MoTa2N3 (P-62m) by r²SCAN → magnetic moment 0.00 μB/atom
TiAlLiO4 (P4_122) by r²SCAN → electronic permittivity by r2SCAN 3.75
HoOCl (P4/nmm) by HSE (remark: 4f levels left out) → calculated least direct gap 6.49 eV
TiV2Au2C2 (R-3m) by r²SCAN → volume 12.6 Å³/atom
CuTmBaS3 (P2_1/m) by r²SCAN (remark: 4f moments left out) → magnetic moment 0.00 μB/atom
Nb5Ba5O14 (P2/m) by r²SCAN → volume 14.3 Å³/atom
nickeline (nickel monoarsenide), (10-10)-oriented surface, spin-unpolarized by r²SCAN → work function 4.93 eV
Cu6MgO8 (Fm-3m), (110) surface by r²SCAN → work function 5.62 eV
TaAg3Te3Se (R3m) by r²SCAN → volume 32.5 Å³/atom
Mn4Co3O14 (R3) by r2SCAN+U+rVV10 → formation energy -1.35 eV/atom
ZnFe7Si4O16 (Pmn21) by r2SCAN+U → largest atomic moment 3.49 μB, magnetisation 0.00 T, lead of parallel spins over the best other order -13 meV per magnetic atom
Ga2Mo2TiB4 (Immm) by r²SCAN → volume 10.6 Å³/atom
RuGaSr2O6 (I4/m) by r²SCAN → formation energy -2.29 eV/atom
Be2CO4 (R-3) by HSE → calculated band gap 9.32 eV
ordered Hf0.25Ti0.75Si (Pm), (210)-oriented surface, slab: large by BEEF-vdW, on RPBE's structures → adsorption energy of H by BEEF-vdW -0.10 eV
sodium metaniobate (P2_12_12_1) by HSE06+D3 → calculated least direct gap 3.79 eV, calculated band gap with spin-orbit coupling 3.78 eV, density 4.78 g/cm³, energy above competing phases -49 meV/atom [measured: NaNbO3 (Pbcm): smallest direct gap 4.45 eV (295 K, spectroscopic ellipsometry), band gap 3.4 eV (photoconductivity); NaNbO3 (orthorhombic, Pbcm): density 4.55 g/cm³]